Simulation summary

DFT-r2SCAN predicts that layered lithium chromium oxide (space group R-3m, no. 166) (-0.8% uniaxial strain along [0001]) (remark: not the ground state) has a mh* (harmonic average over directions) of 3.449 m₀, a largest on-site spin moment of 2.871 Bohr magnetons, an E_strain of 0.453 meV per atom and a uniaxial tensile stress (negative in compression) of -1.646 GPa. As measured, unstrained LiCrO2 (R-3m) has an ordered moment of 2.68 μB (for Cr, neutron diffraction). PBEsol+DMFT predicts that LuCo (space group Pm-3m) has a largest lasting magnetic moment of any d shell in the paramagnetic regime of 0.297 Bohr magnetons, a max. d-shell μ_inst of 1.422 Bohr magnetons and a m*/m_band of 1.635. DFT-PBEsol gives WCo3Si5 (space group I-4m2) (-0.8% biaxial strain in the (001) plane) an average volume per atom of 13.0 Å³ per atom. DFT-HSE06 gives CsBrF6 (space group R-3m) (+3% uniaxial strain along [0001]) a theoretical energy gap of 5.25 eV. MACE-MPA-0 (machine-learned potential) predicts that Pt2Ti3Al5 (space group P4/mmm) has an E_form of -0.64 eV atom⁻¹. DFT-r2SCAN predicts that Ni6Ag2Sn4BiSb (space group P1, no. 1) has a density of states within about 0.4 eV of the Fermi energy of 0.458 states/eV per atom. rev-vdW-DF2 predicts that SO3 (space group P-421c) has a conduction-band effective mass of 0.81 m₀. DFT-PBEsol predicts that Sr2HfTiO6 (space group P4/mmm) (at 10 GPa) has a 50th-percentile optical transition energy of 7.435 eV. r²SCAN+rVV10 predicts that Ge2ZrF8 (space group C2/m) (remark: doubtful) has a mh* (harmonic average over directions) of 1.582 m₀. PET-MAD-S 1.6 (machine-learned potential) predicts that WC-type niobium nitride (at 1.5 GPa) has an average volume per atom of 10.9 Å³ per atom. Experimentally, NbN (P-6m2) at ambient pressure has a volume of 10.44 Å³/atom (diffraction). DFT-PBEsol predicts that Y3Sb2Se (space group Immm, no. 71) has an average volume per atom of 26.8 Å³ per atom. HISS predicts that UGe3 (uranium germanide) (space group Pm-3m, no. 221) has an average volume per atom of 17.8 Å³ per atom. When it is measured, the volume is 18.60 Å³/atom (diffraction). DFT-r2SCAN predicts that the Hf-Cr-Rh compound Hf2CrRh (space group P4/mmm, no. 123) has a density of states within about 0.2 eV of the Fermi energy of 0.517 states/eV per atom, a Fermi velocity averaged over the Fermi surface of 3.437 10⁵ m/s, a spin polarization around the Fermi energy of -52.42 % and a largest on-site spin moment of 1.901 Bohr magnetons. DFT (LDA) predicts that InSbF6 (space group C2/m, no. 12) (remark: doubtful: it includes the strain energy of another functional's geometry) has an E_form of -2.50 eV atom⁻¹. DFT-PBEsol predicts that Ga3AlNP3 (space group Amm2, no. 38) has a Hill-averaged shear modulus GH of 55.56 GPa, a Young's modulus E in the Hill approximation of 140.2 GPa, a Poisson's ratio from the Hill-averaged bulk and shear moduli of 0.262, an empirical Vickers hardness estimate of 8.390 GPa, a vL (polycrystal) of 6.507 km/s and a transverse acoustic velocity vT in polycrystalline form of 3.697 km/s. DFT-HSE06 gives CsKSe (cesium potassium selenide) (space group P4/nmm, no. 129) a theoretical energy gap of 2.90 eV. PET-MAD-S 1.6 (machine-learned potential) gives MgTcF6 (space group R-3) an E_form of -2.73 eV atom⁻¹. PET-OMat-S (machine-learned potential) gives V3NbAl2N2 (vanadium niobium aluminum nitride) (space group P3m1, no. 156) (+1.5% biaxial strain in the (11-20) plane) an average volume per atom of 12.7 Å³ per atom. PET-OMat-S+D3(BJ) (machine-learned potential) gives Li6AsSb (space group P-6m2) (remark: without LO-TO splitting) a maximum zone-center phonon frequency (no LO-TO splitting) of 490 1/cm. SevenNet-0 (machine-learned potential) gives the Hf-Mo-Ga compound Hf4MoGa (space group P4/mcc, no. 124) a softest optical mode frequency at q = 0 (negative if unstable) of 51.95 1/cm. DFT-PBEsol gives MgHgBeS3 (space group P3m1) a conduction-band effective mass of 0.19 m₀. DFT-r2SCAN gives MnZnCr3AlSe8 (space group R3m, no. 160) a unit-cell parameter a of 7.507 angstrom, a unit cell dimension c of 18.32 angstrom, a volumetric mass density of 5.208 g/cm^3 and a mean NN distance of 2.498 angstrom. DFT-PBEsol predicts that TaVSi2As2 (space group P4mm) (+1.2% biaxial strain in the (110) plane) has an average volume per atom of 15.2 Å³ per atom. PET-OMat-S (machine-learned potential) predicts that the Co-Ni-Cu compound Co2NiCu5 (space group C2/m, no. 12) has an E_form of 0.15 eV atom⁻¹. LAK gives ordered PbGe0.75Sn0.25 (space group Amm2, no. 38) (at 1 GPa) an average volume per atom of 35.3 Å³ per atom. rev-vdW-DF2 predicts that AuC6F5 (space group Cmcm, no. 63) has an average volume per atom of 13.1 Å³ per atom. DFT-r2SCAN gives TiO2(B) (space group C2/m) (+4.5% shear strain between [001] and [010]) a conduction-band effective mass of 2.14 m₀. In the lab, unstrained TiO2 (anatase, I41/amd) shows an electron mass of 1 m_e (approximate). HLE17 predicts that the Ir-Rh-Co-Ni compound Ir2RhCo4Ni (space group P4/mmm, no. 123) has a net magnetization of 1.36 Bohr magnetons per atom. DFT (LDA) predicts that TaNbO5 (space group Pm) (+2.4% biaxial strain in the (001) plane) has an average volume per atom of 14.0 Å³ per atom. r²SCAN+D4+SOC gives C6H6N2O2Te (space group P-1, no. 2) (at 1 GPa) a conduction-band effective mass of 2.10 m₀. HISS predicts that LaErLi2Si2 (space group P-3m1) has a net magnetization of 0.50 Bohr magnetons per atom. PBEsol+D3(BJ)-ATM predicts that the Mo-Pt compound MoPt4 (space group I4/mmm, no. 139) has an average volume per atom of 14.7 Å³ per atom.